Calculated properties

In the lab, CaIrO3 (Cmcm) shows a band gap of 0.34 eV (post-perovskite, resistivity). Calculations on post-perovskite calcium iridate with r2SCAN yield a calculated band gap of 0.0 eV.